DFT results

| Crystal | Space group | Case | Method | Remark | Result | experiment |
|---|---|---|---|---|---|---|
| Na1 O6 Sb1 Ti2 | C2/m | - | PBEsol | - | transverse speed of sound in a polycrystal 3.197 km/s; elastic Debye temperature 433.5 K | - |
| Ba2CuO3 | Immm | +0.5% uniaxial strain along [001] | PBEsol | - | volume 16.6 Å³ per atom | - |
| Ba2CaWO6 (barium calcium tungsten oxide) | C2/m | - | PBEsol | - | lowest optical phonon at the zone centre (negative if imaginary) 32.58 cm⁻¹; mean electronic relative permittivity 4.585; long-wavelength refractive index (mean over directions) 2.141 | - |
| ordered Sn0.5Ge0.5 | P-3m1 | - | r2SCAN | - | calculated band gap 0.00 eV | - |
| HfCoCuSi2 (hafnium cobalt copper silicide) | I-4m2 | - | HSE06 | - | formation energy -0.44 eV per atom | - |
| CaScTeSe | R3m | - | r2SCAN | - | resistivity from phonons at 300 K (in the basal plane) 38.58 μΩ cm; resistivity from phonons at 300 K (along c) 63.88 μΩ cm; electron-phonon coupling constant λ 0.394; electrons' mean free path at 300 K 4.632 nm | - |
| orthorhombic AgCNS | Pnnm | -1% biaxial strain in the (001) plane | PBEsol | - | lowest optical phonon at the zone centre (negative if imaginary) 17.71 cm⁻¹; mean electronic relative permittivity 4.146; long-wavelength refractive index (mean over directions) 2.036 | - |
| KAgAl2S4 (potassium silver aluminum sulfide) | I-42m | - | HSE06 | - | bulk modulus 52 GPa | - |
| In2O3 (indium oxide) | P6_3/mmc | P = 2 GPa | HSE06 | - | lowest optical phonon at the zone centre (negative if imaginary) 69.57 cm⁻¹ | - |
| Mo-Pt-Cu compound Mo6PtCu | Pm-3 | - | EAM (force field) | - | shear modulus (Hill average) 100.0 GPa; Young's modulus (Hill average) 261.4 GPa; elastic constant C11 406.7 GPa; elastic constant C12 134.4 GPa; elastic constant C44 81.22 GPa; Poisson's ratio (Hill average) 0.306 | - |
| C1 O2 | R-3m | P = 6 GPa | PBEsol+D3(BJ) | - | volume 10.4 Å³ per atom | C1 O2 (Pa-3) at ambient pressure: volume 14.82 Å³/atom (150 K, diffraction) |
| Ca3GaO (calcium gallium oxide) | Pm-3m | under biaxial strain of -0.8% in the (001) plane | PBEsol | - | density of states within about 0.2 eV of the Fermi level 0.730 states/eV per atom | - |
| K2CdThTe4 (potassium cadmium thorium telluride) | P2/m | - | r2SCAN | - | mean distance from the K site to its 6 nearest neighbours 3.540 Å | - |
| HfMo3Ga2C2 (hafnium molybdenum gallium carbide) | P3m1 | - | PBEsol | - | density of states within about 0.2 eV of the Fermi level 0.451 states/eV per atom; shear modulus (Hill average) 110.5 GPa; Young's modulus (Hill average) 279.0 GPa; elastic constant C11 325.4 GPa; elastic constant C12 110.0 GPa; elastic constant C13 149.2 GPa | - |
| As5 B4 Ga1 | Cm | - | PBEsol | - | lowest optical phonon at the zone centre (negative if imaginary) 76.64 cm⁻¹ | - |
| CsLi2AsBr6 | R-3 | - | HSE06 | - | calculated smallest direct gap 3.987 eV | - |
| Ge4 Pb7 Sn1 | P3m1 | - | vdW-DF3-opt1 | - | density of states within about 0.4 eV of the Fermi level 0.553 states/eV per atom | - |
| CuTi2P3 (copper titanium phosphide) | P-4m2 | - | HSE06 | - | calculated band gap 0.00 eV | - |
| KNa2P (potassium sodium phosphide) | Pmmn | under biaxial strain of -0.75% in the (001) plane | r2SCAN | - | volume 27.8 Å³ per atom | - |
| Mg-Sc-Hf compound MgScHf | P3m1 | - | PBEsol | - | resistivity at 300 K 88.5 μΩ cm | - |
| Br1 Cl1 I4 Rb2 Zr1 | I4mm | - | r2SCAN | - | highest zone-centre vibration of the computed cell 315.6 cm⁻¹ | - |
| Mn3CuN | P-4m2 | - | MACE-MPA-0 (machine-learned potential) | doubtful | volume 11.1 Å³ per atom | - |
| SnTeS4 | C2/m | - | HSE06+D3 | without LO-TO splitting | highest zone-center phonon frequency 341 cm⁻¹ | - |
| Fr3LaF6 | I4/m | - | HSE12s | - | calculated band gap 7.37 eV | - |